When CoNiGe2 in Pmc21 (-1% biaxial strain in the (100) plane) is calculated with CHGNet 0.3.0 (machine-learned potential), the V/N is 13 Å3/atom.
We ran PW91 on SiGeO4 in P21 (-1.5% biaxial strain in the (001) plane) (remark: doubtful) and found that its hole effective mass (harmonic mean over directions) is 3.443 m₀.
We ran LDA on B3 hafnium nitride (remark: doubtful: it includes the strain energy of another functional's geometry) and found that its ΔEf is -1.9 eV atom⁻¹. In the lab, HfN (cubic, Fm-3m) shows a formation enthalpy of -373.6 kJ/mol (298 K).
We ran AM05 on RuSi2 in #225 and found that its density of electronic states g(E) within roughly 0.2 eV on either side of the Fermi level is 0.730 states/eV per atom and its mean Fermi speed is 5.756 10⁵ m/s.
We ran GGA-PBE on HgS3Zn2 in #186 and found that its V/N is 22 Å3/atom.
We ran GGA-PBEsol on Co (cobalt) in #227 and found that its minimum optical phonon frequency ω_min at the Γ point (imaginary modes negative) is 39.22 1/cm.
When YZnIn in Imma (+3% uniaxial strain along [010]) is calculated with GGA-PBE, the density of electronic states g(E) within roughly 0.2 eV on either side of the Fermi level is 0.797 states/eV per atom, the E_strained − E_unstrained is 4.632 meV/atom and the uniaxial stress (tension positive) is 2.634 GPa.
We ran HSE06@PBE on monoclinic zirconia and found that its calculated smallest direct gap is 5.748 eV. Experiment gives it a smallest direct gap of 5.3 eV (monoclinic, electron energy loss spectroscopy).
We ran SevenNet-0 (machine-learned potential) on AlInO3 in #194 and found that its V/N is 11 Å3/atom.
When As2NbSc in #187 (at 2.5 GPa) is calculated with GGA-PBEsol, the ΔV/V is -1.923 %.
When Cd3SeTe2 in #164 (at 1 GPa) is calculated with GGA-PBE, the V/N is 27 Å3/atom.
When GeO8SiZr2 in #82 is calculated with HSE06@PBE, the calculated smallest direct gap is 6.359 eV.
We ran HSE03 on Cu2LiO4Sc in #123 and found that its calculated bandgap is 0.0 eV.
When Au2CuSn in #12 (at 0.5 GPa) is calculated with PBE+SOC, the calculated bandgap is 0.0 eV.
When ordered Sn0.1Si0.9 in #119 (under uniaxial strain of -1% in the [001] direction) is calculated with PBE0, the calculated bandgap is 1.4 eV.
We ran Stillinger-Weber (force field) on ordered HgSe0.25Te0.75 in #160 (under uniaxial strain of +1% in the [0001] direction) and found that its V/N is 32 Å3/atom.